## Ga2NSb [Pmc21, orthorhombic]
PBEsol results
density of states within about 0.2 eV of the Fermi level: 0.226 states/eV per atom

## Ga3Al3P2Sb4 [P3m1], +1.5% uniaxial strain along [11-20]
PET-OMat-S (machine-learned potential) results
remark: without LO-TO splitting
highest zone-center phonon frequency: 404 cm⁻¹

## CaAu4Ag2 [I4/mmm]
PBEsol results
elastic constant C33: 192.1 GPa
elastic constant C44: 17.08 GPa
Poisson's ratio (Hill average): 0.387
longitudinal speed of sound in a polycrystal: 3.378 km/s
transverse speed of sound in a polycrystal: 1.449 km/s
elastic Debye temperature: 182.8 K

## Ba3LaO4 [I4/mmm]
MACE-MPA-0 (machine-learned potential) results
remark: without LO-TO splitting
highest zone-center phonon frequency: 288 cm⁻¹

## MgRh5 [R32, rhombohedral]
r2SCAN results
lowest optical phonon at the zone centre (negative if imaginary): 101.1 cm⁻¹

## In2O3 [P31c, trigonal]
PET-OMat-S+D3(BJ) (machine-learned potential) results
remark: without LO-TO splitting
highest zone-center phonon frequency: 623 cm⁻¹
experiment: In2O3 (Ia-3): highest zone-centre phonon = 636 cm⁻¹ (at 10 K, by Raman spectroscopy, on a single crystal)

## AuAg3In2 [Pm, monoclinic]
r2SCAN results
electron-phonon coupling constant λ: 0.431
electrons' mean free path at 300 K: 11.55 nm

## ZrIn2Al [I-4m2, tetragonal]
PBEsol results
lowest optical phonon at the zone centre (negative if imaginary): 77.21 cm⁻¹

## TiNbTa4C6 [C2/m, monoclinic]
r2SCAN results
volume: 11.0 Å³ per atom

## FeNi2Te4 [C2/m, monoclinic], +3% biaxial strain in the (001) plane
CHGNet 0.3.0 (machine-learned potential) results
energy relative to the unstrained cell: 6.989 meV/atom
mean in-plane stress, positive in tension: 1.699 GPa

## MgPtIn [F-43m, cubic]
LDA results
lowest optical phonon at the zone centre (negative if imaginary): 148.4 cm⁻¹

## Sc4TiNbIn6 [I4/mmm, tetragonal]
PET-OMat-S (machine-learned potential) results
volume: 21.3 Å³ per atom

## BaGeP2Se8 [C2/m, monoclinic]
AM05 results
volume: 25.8 Å³ per atom

## BeAlGaTe3Se [P1, triclinic]
PBEsol+D3 results
hole mass (harmonic mean over directions): 0.284 m_e

## MoNiAl2 [P4/mmm, tetragonal]
PBEsol results
remark: doubtful: differences from other cells or methods may come from unequal k-meshes, smearings or other settings
shear modulus (Hill average): 81.68 GPa
Young's modulus (Hill average): 212.5 GPa
elastic constant C11: 248.6 GPa
elastic constant C12: 139.2 GPa
elastic constant C13: 145.6 GPa
elastic constant C33: 243.7 GPa

## BaPdZnAs2 [I-4m2]
HSE06 results
remark: doubtful: it includes the strain energy of another functional's geometry
formation energy: -0.77 eV per atom

## RhCu4 [I4/mmm, tetragonal]
PBEsol results
lowest optical phonon at the zone centre (negative if imaginary): 106.8 cm⁻¹
resistivity from phonons at 300 K (in the basal plane): 8.729 μΩ cm
resistivity from phonons at 300 K (along c): 12.26 μΩ cm
electron-phonon coupling constant λ: 0.272
electrons' mean free path at 300 K: 9.424 nm

## SrGa2B2N [I4/mmm, tetragonal]
HSE06 results
lowest optical phonon at the zone centre (negative if imaginary): 104.3 cm⁻¹

## V3Zn6Al2Ga [C2/m, monoclinic]
PBEsol results
lowest optical phonon at the zone centre (negative if imaginary): 121.4 cm⁻¹

## Cs2AcLaSe4 [P2/m]
PBEsol results
volume: 36.1 Å³ per atom

## LaCu4Ga [Cmmm]
HSE06 results
remark: doubtful: it includes the strain energy of another functional's geometry
formation energy: -0.29 eV per atom

## BaCO3 [R3m, rhombohedral], +0.5% biaxial strain in the (0001) plane
r2SCAN results
calculated smallest direct gap: 5.427 eV

## Hf3TiSe8 [C2/m, monoclinic]
PBEsol results
shear modulus (Hill average): 40.99 GPa
Young's modulus (Hill average): 100.3 GPa
Poisson's ratio (Hill average): 0.223
longitudinal speed of sound in a polycrystal: 3.998 km/s
transverse speed of sound in a polycrystal: 2.387 km/s
elastic Debye temperature: 275.1 K

## Na2ThAs2 [P-3m1]
PBEsol results
mean electron effective mass: 0.52 electron masses

## LiMgAuSe2 [Pccm]
PBEsol results
remark: without LO-TO splitting
highest zone-center phonon frequency: 358 cm⁻¹

## La6LuScO2 [Fm-3m, cubic], +1% biaxial strain in the (001) plane, other dimensions held
MACE-MPA-0 (machine-learned potential) results
energy relative to the unstrained cell: 2.036 meV/atom
mean in-plane stress, positive in tension: 1.173 GPa

## GaAl3PNAs2 [Cm, monoclinic]
HSE06 results
highest zone-centre vibration of the computed cell: 545.4 cm⁻¹
energy of mixing from GaAl3N2As2 and GaAl3P2As2 in the Cmm2 structure: 26.63 meV/atom

## SrCu2O2 [I41/amd], +1% biaxial strain in the (001) plane
r2SCAN results
lattice constant a: 5.511 Å
lattice constant c: 9.777 Å
density: 5.519 g/cm³
mean distance to the nearest neighbour: 1.961 Å
shortest distance from Cu to its first shell of neighbours: 1.840 Å
longest distance from Cu to its first shell of neighbours: 1.840 Å
experiment: unstrained SrCu2O2 (I41/amd): a = 5.469, c = 9.826 Å (powder), density = 5.51 g/cm³ (single crystal, direct density measurement)

## AgMgInSe3 [Cm, monoclinic]
LDA results
remark: doubtful: it includes the strain energy of another functional's geometry
formation energy: -0.60 eV per atom

## Cs2SrPb2Se4 [C2/m, monoclinic], -1% biaxial strain in the (001) plane
LDA results
energy relative to the unstrained cell: 1.052 meV/atom
mean in-plane stress, positive in tension: -0.517 GPa

## Sr2ScNbO6 [R-3, rhombohedral], on the lattice of Sr2ScBiO6
LC-ωPBE results
calculated band gap: 9.97 eV

## Sc2O2S [P-3m1], -1.5% uniaxial strain along [0001]
PET-OMat-S+D3(BJ) (machine-learned potential) results
volume: 13.3 Å³ per atom
experiment: unstrained Sc2O2S (P63/mmc): volume = 13.43 Å³/atom (diffraction)